Computed values

| compound | space group | method | remark | magnetic moment per atom [μB/atom] | experimental value |
|---|---|---|---|---|---|
| monoclinic Ca5Ge3O11 | C2/m | hybrid DFT (HSE06) | - | 0.00 | - |
| tetragonal K5Na24Cu intermetallic | I-42m | DFT (r2SCAN) | - | 0.00 | - |
| pre-perovskite PbTiO3 | I4/m | hybrid DFT (HSE06) | - | 0.00 | - |
| monoclinic cesium lanthanum tin telluride CsLa3SnTe3 | P21/m | r²SCAN+rVV10 | - | 0.00 | - |
| orthorhombic perovskite LaYO3 | - | r²SCAN+rVV10 | - | 0.00 | - |
| In2SiSe3 | P-1 | r²SCAN+rVV10 | - | 0.00 | - |
| tetragonal hafnium nickel silicide HfNi14Si | P4/mmm | DFT (r2SCAN) | the magnetic order is undecided | 0.43 | - |
| Zr2BeGe2SiSe | P4/nmm | DFT (r2SCAN) | - | 0.00 | - |
| tetragonal PtGe3O8 | P-421m | DFT-PBEsol | - | 0.00 | - |
| orthorhombic vanadium tungsten tin arsenide V3W13SnAs | Amm2 | DFT (r2SCAN) | the magnetic order is undecided | 0.00 | - |
| orthorhombic calcium praseodymium germanide CaPrGe3 | Cmcm | DFT (r2SCAN) | 4f moments left out | 0.00 | - |
| monoclinic Cs2Na2PbSi11As10P2 | Pm | DFT (r2SCAN) | - | 0.00 | - |
| BaZr6Sn | Cmcm | DFT (r2SCAN) | - | 0.00 | - |
| MnAl2B | Pmmn | DFT (r2SCAN) | - | 0.00 | - |
| La4Zn2O | I4/mmm | r²SCAN+rVV10 | - | 0.00 | - |
| orthorhombic Ta4AsSe | Pmma | r²SCAN+rVV10 | - | 0.00 | - |
| orthorhombic iron aluminum boride Fe2AlB2 | Pbam | DFT (r2SCAN) | - | 0.60 | FeAl0.5B (alloy, Cmmm): saturation moment per atom 0.476 μB (2 K, SQUID saturation magnetization) |
| Mn2CoGa | P4/nmm | DFT (r2SCAN) | - | 0.30 | Mn2CoGa (F-43m): saturation moment per atom 0.525 μB (5 K, magnetometry) |
| BaBi3 | Pm-3m | r²SCAN+rVV10 | - | 0.00 | - |
| monoclinic cobalt iridium boride Co3IrB4 | Pm | DFT (r2SCAN) | the magnetic order is undecided | 0.00 | - |
| hexagonal LiCa2AsSe | P63/mmc | r²SCAN+rVV10 | - | 0.00 | - |
| rhombohedral SrAgTiTaO6 | R3 | DFT (r2SCAN) | - | 0.00 | - |
| orthorhombic NiBi3 intermetallic | Pnma | DFT (r2SCAN) | - | 0.00 | - |
| cubic Ir3Sn7 intermetallic | Im-3m | DFT (LDA) | - | 0.00 | - |
| tetragonal Pd2PBr | P-4m2 | hybrid DFT (HSE06) | - | 0.00 | - |
| monoclinic Cd5Zn(OH)S5Cl | P21/m | HSE06+D3 | - | 0.00 | - |
| tetragonal NaGaSi2O6 | I41/a | DFT (r2SCAN) | - | 0.00 | - |
| monoclinic iron oxide Fe2O3 | C2/m | hybrid DFT (HSE06) | - | 0.00 | Fe2O3 (γ (cubic, spinel type), Fd-3m): saturation moment per atom 0.478 μB (at saturation) |
| orthorhombic yttrium ruthenium boride YRu2B2 | Fddd | DFT (r2SCAN) | - | 0.00 | - |
| monoclinic MgBe4TeSe4 | P21 | r²SCAN+rVV10 | - | 0.00 | - |
| trigonal Y2O2(CN2) | P-3m1 | r²SCAN+rVV10 | - | 0.00 | - |
| tetragonal Zr2SiTeSe | P4/nmm | DFT (r2SCAN) | - | 0.00 | - |